DFT results

PET-OMat-S (machine-learned potential) run on rhombohedral Mg4SnSe4Te in R3m, #160 finished: cell volume per atom = 23 A^3/atom
PBE run on HfZrNiP in P21/m finished: cell volume per atom = 17 A^3/atom
r2SCAN+D3(BJ) run on tetragonal Ca2H2ClBr in P4mm, #99 finished: cell volume per atom = 18 A^3/atom
PET-OMAD-S (machine-learned potential) run on monoclinic ordered KSn0.5Ge0.5Cl3 in Pm, #6 finished: cell volume per atom = 29 A^3/atom
PET-OMAD-S (machine-learned potential) run on hexagonal ScAgSn in P-62m, #189 finished: cell volume per atom = 21 A^3/atom; vs experimental value: volume = 20.94 Å³/atom (293 K, diffraction)
PBE run on WMoO6 in P4/mmm, at 2.5 GPa finished: cell volume per atom = 14 A^3/atom
PET-OMat-S (machine-learned potential) run on monoclinic HfMo2N3 in C2/m, #12 finished: cell volume per atom = 11 A^3/atom
PBE+D3 run on monoclinic Si2GeC in Cm, #8 finished: cell volume per atom = 15 A^3/atom
PBE run on orthorhombic BaPbTi2O6 in Pmm2, #25, ε_biax = -3% in the (100) plane finished: cell volume per atom = 13 A^3/atom
PBEsol run on tetragonal YNbO4 (yttrium niobate) in P-4m2, #115, P = 5 GPa finished: cell volume per atom = 11 A^3/atom; vs experimental value: YNbO4 (C2/c) at ambient pressure: volume = 12.22 Å³/atom (diffraction)
SevenNet-l3i5 (machine-learned potential) run on trigonal ordered Mg0.5Zn0.5O in P3m1, #156 finished: cell volume per atom = 12 A^3/atom
LDA run on orthorhombic RuCu3Al8 in C222, #21, ε_biax = +2% in the (010) plane finished: cell volume per atom = 15 A^3/atom
LDA run on InBSb2 in R3m finished: cell volume per atom = 25 A^3/atom
PBEsol run on orthorhombic ordered Si0.5Ge0.5 in Ama2, #40, uniaxial [010] strain of +1% finished: cell volume per atom = 22 A^3/atom
r2SCAN run on rock-salt cadmium telluride in Fm-3m, #225 finished: cell volume per atom = 28 A^3/atom; vs experimental value: CdTe (F-43m): volume = 34.01 Å³/atom (diffraction)
SevenNet-l3i5 (machine-learned potential) run on tetragonal CoNi3Si8 in I4/mmm, #139 finished: cell volume per atom = 13 A^3/atom
PBE run on orthorhombic PbPdO2 (lead palladium oxide) in Imma, #74, uniaxial [001] strain of -0.75% finished: cell volume per atom = 16 A^3/atom; vs experimental value: unstrained PbPdO2 (Imma): volume = 15.05 Å³/atom (diffraction)
LDA run on 1T-niobium ditelluride in P-3m1, #164 finished: cell volume per atom = 25 A^3/atom; vs experimental value: NbTe2 (C2/m): volume = 26.20 Å³/atom (diffraction)
LDA run on rhombohedral CuBiS2 in R3m, #160 finished: cell volume per atom = 22 A^3/atom; vs experimental value: CuBiS2 (Pnma): volume = 21.85 Å³/atom (diffraction)
PBEsol run on tetragonal Fe7CoPtNi5 in P4mm, #99 finished: cell volume per atom = 11 A^3/atom
PET-OMat-S (machine-learned potential) run on W2MoO9 in Cmmm, -0.75% uniaxial strain along [010] finished: cell volume per atom = 15 A^3/atom
r2SCAN run on orthorhombic ordered W0.5Mo0.5N in Pmm2, #25, ε_biax = -3% in the (100) plane finished: cell volume per atom = 10 A^3/atom
PBE run on monoclinic ordered In0.75Ga0.125Al0.125N in Pm, #6, P = 12 GPa finished: cell volume per atom = 14 A^3/atom
PBE run on monoclinic MgZn3Cd2O6 in Cm, #8, ε_biax = +1% in the (100) plane finished: cell volume per atom = 14 A^3/atom
PBE run on monoclinic Li2AgF3 in C2/m, #12 finished: cell volume per atom = 11 A^3/atom
PBE run on Ta3Ni2Si in Fd-3m finished: cell volume per atom = 15 A^3/atom
GFN1-xTB (tight binding) run on hexagonal Ru9Rh in P-6m2, #187, ε_biax = +1.2% in the (0001) plane finished: cell volume per atom = 14 A^3/atom
PBEsol run on hexagonal ordered LiBeAs0.5Sb0.5 in P-6m2, #187 finished: cell volume per atom = 17 A^3/atom
LDA run on tetragonal MnFe2Ni3 in P4/mmm, #123 finished: cell volume per atom = 10 A^3/atom
SevenNet-0 (machine-learned potential) run on SnSi7C4Ge4 in P3m1, at 10 GPa (remark: doubtful: it relaxed to a cell whose proportions differ from the given one's by over 8%) finished: cell volume per atom = 14 A^3/atom
PW91 run on trigonal ordered Cs0.5Li1.5S in P-3m1, #164, ε_biax = -2% in the (0001) plane finished: cell volume per atom = 33 A^3/atom
revPBE run on trigonal GaVC2 in P3m1, #156 finished: cell volume per atom = 13 A^3/atom